Relaxed structures from a DFT study of cubic ZnS (F-43m) with Br on 3.12% of the S sites (8.0×10²⁰ cm⁻³); periodic array of neutral dopants, at the undoped r2SCAN lattice

They can include metastable forms, forms that only their symmetry keeps from distorting, and reference structures, such as a clean host or a free molecule. Many lattices were held, and may come from another functional.

A doped cell (1 Br, 31 S and 32 Zn atoms), relaxed in r2SCAN on the undoped crystal's lattice:
64
Lattice="10.7802 0 0 0 10.7802 0 0 0 10.7802" pbc="T T T"
Zn 2.699 8.086 0.001
S 1.352 1.344 1.34
S 6.759 1.331 1.329
S 9.458 4.024 1.325
S 4.028 4.063 1.327
S 1.347 6.742 1.344
S 6.724 6.761 1.326
S 4.042 9.44 1.344
S 9.437 9.432 1.344
Zn 5.23 2.534 2.529
Zn 8.264 5.564 2.519
Zn 0.026 2.692 2.691
Zn 2.681 5.396 2.69
Zn 0.017 8.102 2.688
Zn 5.387 8.105 2.689
Zn 2.684 10.771 2.688
Zn 8.09 10.763 2.695
S 9.455 1.332 4.025
S 1.352 4.046 4.04
Br 6.745 4.047 4.039
S 4.027 6.758 4.025
S 1.351 9.435 4.042
S 6.738 9.432 4.04
S 4.027 1.331 4.056
S 9.458 6.759 4.059
Zn 2.68 2.694 5.389
Zn 0.024 5.394 5.394
Zn 2.686 8.099 5.395
Zn 8.091 8.106 5.39
Zn 0.015 10.77 5.395
Zn 5.388 10.762 5.389
Zn 8.252 2.53 5.555
Zn 5.231 5.556 5.554
S 1.348 1.346 6.738
S 1.353 6.743 6.741
S 4.043 9.432 6.74
S 9.438 9.438 6.738
S 6.72 1.331 6.755
S 4.027 4.027 6.754
S 9.454 4.061 6.754
S 6.761 6.757 6.755
Zn 2.694 0 8.086
Zn 0.013 2.689 8.095
Zn 5.388 2.695 8.103
Zn 2.686 5.397 8.096
Zn 8.09 5.391 8.103
Zn 0.001 8.09 8.087
Zn 5.389 8.099 8.095
Zn 8.093 10.771 8.094
S 4.042 1.347 9.434
S 9.436 1.347 9.429
S 1.35 4.043 9.429
S 6.738 4.045 9.433
S 4.043 6.743 9.427
S 9.438 6.739 9.433
S 1.352 9.431 9.433
S 6.74 9.436 9.43
Zn 2.685 2.692 10.767
Zn 8.088 2.695 10.76
Zn 0.018 5.397 10.764
Zn 5.389 5.398 10.76
Zn 8.096 8.101 10.763
Zn 0.001 10.777 10.773
Zn 5.388 10.772 10.767
